First-principles data

crystal; space group; method; cell volume per atom [Å3/atom]; experimental value
Cd2ZnTeO6; P21/c; r2SCAN; 11.6; -
Bi4Si3O12; I-43d, no. 220; r2SCAN; 14.4; volume 14.28 Å³/atom (diffraction)